Computed values

Ba2SrTi3O9 (Cm), +1% biaxial strain in the (001) plane
functional: DFT (r2SCAN)
remark: doubtful
hole mass (harmonic mean over directions): 1.288 m_e

monoclinic ordered GeS₀.₂₅Se₀.₅Te₀.₂₅ (Pm), +2% (001) biaxial strain, out-of-plane dimension fixed
functional: r2SCAN+rVV10
mean electron effective mass: 0.23 electron masses

tetragonal ordered Ba₀.₅Sr₀.₅NbO₃ (P4/mmm)
functional: DFT (r2SCAN)
lattice constant a: 5.752 Å
lattice constant c: 4.072 Å
density: 6.247 g/cm³
mean distance to the nearest neighbour: 2.201 Å
shortest distance from Nb to its first shell of neighbours: 2.034 Å
longest distance from Nb to its first shell of neighbours: 2.036 Å

trigonal Ga₃Al₃N₃As₂P (P31m)
functional: DFT (PBEsol)
lattice constant a: 6.138 Å
lattice constant c: 5.924 Å
density: 4.407 g/cm³
mean distance to the nearest neighbour: 2.051 Å
shortest distance from As to its first shell of neighbours: 2.346 Å
longest distance from As to its first shell of neighbours: 2.428 Å

trigonal AuAgPdSn (P3m1)
functional: DFT (LDA)
density of states within about 0.2 eV of the Fermi level: 0.425 states/eV per atom
mean Fermi velocity: 7.772 10⁵ m/s

WTeReSe9 (P3m1)
functional: DFT (PBEsol)
density: 6.777 g/cm³
mean distance to the nearest neighbour: 2.477 Å
lattice constant a: 7.607 Å
lattice constant c: 5.909 Å
mean distance from the Se site to its 2 nearest neighbours: 2.525 Å

GeHg2SnO5 (P3m1), at 1.5 GPa
functional: PBE+D3(BJ)
computed band gap: 0.0 eV

Sr2HfSnO6 (P4/mmm), at 16 GPa
functional: PET-OMAD-S (machine-learned potential)
volume: 12 Å³ per atom

La2MoN2O2 (P-6m2), at 2.5 GPa
functional: DFT (PBEsol)
net magnetic moment: 0.1 μB per atom

L10 NiFe (P4/mmm)
functional: DFT (PBE)
lattice constant a: 2.518 Å
lattice constant c: 3.585 Å
density: 8.371 g/cm³
mean distance to the nearest neighbour: 2.518 Å
shortest distance from Ni to its first shell of neighbours: 2.518 Å
longest distance from Ni to its first shell of neighbours: 2.526 Å
experiment: a = 2.533, c = 3.582 Å (tetrataenite, tetraauricupride type, primitive tetragonal cell, Z=1); NiFe (tetrataenite, P4/mmm): density = 8.28 g/cm³

rhombohedral ordered Hf₀.₂Ti₀.₈N (R3̄m), uniaxially strained by -0.75% along [112̄0]
functional: r2SCAN+D3(BJ)
density of states within about 0.2 eV of the Fermi level: 0.406 states/eV per atom

rhombohedral LiBiSbCl (R3m), pressurized to 1 GPa
functional: DFT (PBE)
volume: 32 Å³ per atom

hexagonal Li₂MgPb (P6₃/mmc), +1.2% biaxial strain parallel to (101̄0)
functional: RPBE+SOC
computed band gap: 0.0 eV

orthorhombic SrHfNi₂Ga₂ (Imm2), pressurized to 0.5 GPa
functional: optB88-vdW
density of states within about 0.2 eV of the Fermi level: 0.686 states/eV per atom

Mo2Se3Te (P-3m1)
functional: WC
remark: doubtful: the gap is so narrow that the bands may be inverted
mean electron effective mass: 0.56 electron masses

orthorhombic Mo₂Co₃Pt₃ (Pmmm)
functional: DFT (r2SCAN)
remark: doubtful: it includes the strain energy of another functional's geometry
formation energy: 0.0 eV per atom

monoclinic GaAl₂P₃ (Cm), +4.5% strain along [001], no Poisson relaxation
functional: DFT (PBE)
energy relative to the unstrained cell: 20.92 meV/atom
uniaxial stress, positive in tension: 6.951 GPa

tetragonal Co₄FePt₃ (I4/mmm), +3% biaxial strain parallel to (001)
functional: AM05
remark: doubtful: it includes the strain energy of another functional's geometry
energy relative to the unstrained cell: 21.44 meV/atom

cubic VGe₃ (Pm3̄n)
functional: DFT (PBEsol)
net magnetic moment: 0.4 μB per atom

Ti (P6/mmm)
functional: PET-OMat-S (machine-learned potential)
bulk modulus: 106 GPa
experiment: bulk modulus = 107 GPa (equation of state from high pressure-temperature diffraction)

beta-tin nitride
functional: DFT (LDA)
computed band gap: 0.6 eV
experiment: Sn3N4 (γ, spinel, Fd-3m): band gap = 1.55 eV

PtAg3 (Pnnm)
functional: vdW-DF-cx
density of states within about 0.2 eV of the Fermi level: 0.369 states/eV per atom

monoclinic ordered W₀.₇₅Mo₀.₂₅S₁.₅Te₀.₅ (Pm)
functional: r2SCAN+D3(BJ)
volume: 20 Å³ per atom

monoclinic ordered CuIn₀.₅Al₀.₅O₂ (C2/m)
functional: DFT (PBE)
bulk modulus: 139 GPa